{"compound": "Ti6FeGa2", "space_group": "P-62m", "method": "DFT-PBEsol", "V/N [Å³/atom]": 15}
{"compound": "Fe7Pt", "space_group": "Pmmm", "method": "DFT-PBEsol", "lowest zone-centre optic mode frequency (negative when imaginary) [cm⁻¹]": 79.28}
{"compound": "WPtNi2Al4", "space_group": "R3m", "system": "+2.25% uniaxial strain along [11-20]", "method": "DFT-HSE06", "N(E) within ~0.2 eV of EF [states/eV per atom]": 0.396, "strain energy per atom [meV/atom]": 2.072, "uniaxial stress (tension positive) [GPa]": 2.897}
{"compound": "Au5Sn", "space_group": "P2/m", "method": "DFT-HSE06", "remark": "doubtful", "N(E) within ~0.2 eV of EF [states/eV per atom]": 0.266, "polycrystalline shear modulus in the Voigt-Reuss-Hill approximation [GPa]": 13.53, "Hill-averaged Young's modulus [GPa]": 39.14, "polycrystalline Poisson's ratio ν (Hill average)": 0.446, "longitudinal wave speed cL in a polycrystal [km s⁻¹]": 2.895, "shear sound speed (polycrystalline) [km s⁻¹]": 0.904, "observed": "Au5Sn (R32): Poisson's ratio = 0.4; Au5Sn (ζ', R3): Young's modulus = 62 GPa (bulk specimen, resonance)"}
{"compound": "AlSiO3", "space_group": "P-31m", "system": "+0.5% biaxial strain in the (0001) plane", "method": "DFT-r2SCAN", "theoretical band gap [eV]": 5.9}
{"compound": "Cd6S5Te", "space_group": "R3", "system": "+1% uniaxial strain along [1-100]", "method": "DFT-HSE06", "electron effective mass [mₑ]": 0.16}
{"compound": "Pt3HgIn2", "space_group": "P4/mmm", "system": "+4.5% biaxial strain in the (001) plane", "method": "BEEF-vdW", "remark": "doubtful: it relaxed to a cell whose proportions differ from the given one's by over 8%", "N(E) within ~0.2 eV of EF [states/eV per atom]": 0.399, "strain energy per atom [meV/atom]": -2.564, "mean biaxial stress (tension positive) [GPa]": -0.434}
{"compound": "C20H14N2O8", "space_group": "P-1", "system": "at 8 GPa", "method": "r²SCAN+D3(BJ)", "V/N [Å³/atom]": 8, "observed": "C20H14N2O8 (P-1) at ambient pressure: volume = 9.84 Å³/atom (296 K, diffraction)"}
{"compound": "Cs4IrS4", "space_group": "C2/m", "method": "vdW-DF-cx", "remark": "not the ground state", "maximum local spin moment [Bohr magnetons]": 1.084}
{"compound": "HfZrSnS6", "space_group": "P3m1", "method": "DFT-PBEsol", "theoretical band gap [eV]": 0.0}
{"compound": "Cd5Mg3S7Te", "space_group": "Cm", "method": "DFT-HSE06", "average nearest-neighbor distance at the 4-coordinate Mg site [Å]": 2.491}
{"compound": "HfZr3Co4Pt4In4", "space_group": "P-43m", "system": "spins up-up-down-down", "method": "HISS", "theoretical band gap [eV]": 0.0}
{"compound": "TaMoSi", "space_group": "Pnma", "method": "vdW-DF-cx", "remark": "doubtful: it includes the strain energy of another functional's geometry", "ΔHf [eV/atom]": -0.5}
{"compound": "C19Cr2Fe3O19Sb2", "space_group": "P-1", "system": "-3% uniaxial strain along [010], other dimensions held", "method": "rVV10", "remark": "doubtful: the cell isn't fully relaxed", "theoretical lowest direct bandgap [eV]": 1.518}
{"compound": "Zr2CoNiBi2", "space_group": "P-4m2", "method": "MACE-MPA-0 (machine-learned potential)", "V/N [Å³/atom]": 20}
{"compound": "Ni8As2P", "space_group": "C2/m", "method": "MS-PBEl", "N(E) within ~0.4 eV of EF [states/eV per atom]": 0.559}
{"compound": "Au4TeSe5", "space_group": "I4/m", "method": "DFT-PBEsol", "ΔHf [eV/atom]": 0.0}
{"compound": "MgY3Al2", "space_group": "P4/mmm", "method": "PET-MAD-S 1.6 (machine-learned potential)", "bulk modulus B [GPa]": 54}
{"compound": "TlMnOSe", "space_group": "P4/nmm", "method": "BEEF-vdW", "magnetization M [μ_B/atom]": 1.0}
{"compound": "Zn8SeTe7", "space_group": "R3m", "method": "MACE-MPA-0 (machine-learned potential)", "polycrystalline shear modulus in the Voigt-Reuss-Hill approximation [GPa]": 20.77, "Hill-averaged Young's modulus [GPa]": 54.24, "stiffness matrix element C11 [GPa]": 80.08, "stiffness matrix element C12 [GPa]": 33.24, "stiffness matrix element C13 [GPa]": 26.80, "stiffness matrix element C33 [GPa]": 85.59}
{"compound": "Sc3IrO6", "space_group": "R-3", "system": "-0.5% biaxial strain in the (0001) plane", "method": "DFT-HSE06", "theoretical band gap [eV]": 3.9}
{"compound": "WAu3", "space_group": "Pmmn", "system": "+1.5% uniaxial strain along [010], other dimensions held", "method": "HSE12", "theoretical band gap [eV]": 0.0}
{"compound": "Ba4Mg3Zn", "space_group": "P4/mmm", "system": "+2.4% biaxial strain in the (001) plane", "method": "r²SCAN+SOC", "V/N [Å³/atom]": 40}
{"compound": "CrPd3Au", "space_group": "C2/c", "system": "spins alternating (001) planes", "method": "DFT-PBEsol", "theoretical band gap [eV]": 0.0}
{"compound": "Co6ZnGe", "space_group": "P4/mmm", "system": "no spin", "method": "DFT-HSE06", "V/N [Å³/atom]": 11}
{"compound": "ScPb2TaO6", "space_group": "P21/c", "system": "at 6 GPa", "method": "optB88-vdW", "remark": "doubtful: it includes the strain energy of another functional's geometry", "enthalpy with the Fm-3m phase taken as zero [meV/atom]": -27.34}
{"compound": "Mg2Cu4SiGeS6Se2", "space_group": "Cm", "system": "at 15 GPa", "method": "DFT-r2SCAN", "unit-cell edge length a [Å]": 9.339, "b lattice parameter [Å]": 7.703, "length of lattice vector c [Å]": 7.440, "ρ [g/cm3]": 4.678, "mean nearest-neighbour (NN) spacing [Å]": 2.171, "min. Mg–1NN distance [Å]": 2.313}
{"compound": "In2CoAu3Sn3", "space_group": "P3m1", "method": "SevenNet-l3i5 (machine-learned potential)", "remark": "not the ground state; doubtful: it relaxed to a cell whose proportions differ from the given one's by over 8%", "V/N [Å³/atom]": 24}
{"compound": "Fe6AlGe", "space_group": "P4/mmm", "method": "DFT-PBEsol", "N(E) within ~0.2 eV of EF [states/eV per atom]": 0.553, "spin polarization near EF [%]": -54.31, "maximum local spin moment [Bohr magnetons]": 2.315}
{"compound": "Gd6CoTe2", "space_group": "P-62m", "system": "-1% uniaxial strain along [0001]", "method": "DFT-PBEsol", "magnetization M [μ_B/atom]": 5.0}
{"compound": "Nb2TaAu2", "space_group": "I4/mmm", "system": "on the lattice of Nb2VAu2", "method": "MS-PBEl", "N(E) within ~0.2 eV of EF [states/eV per atom]": 0.634}
{"compound": "PbHgS2", "space_group": "P21/m", "method": "GLLB-SC", "electron effective mass [mₑ]": 0.20}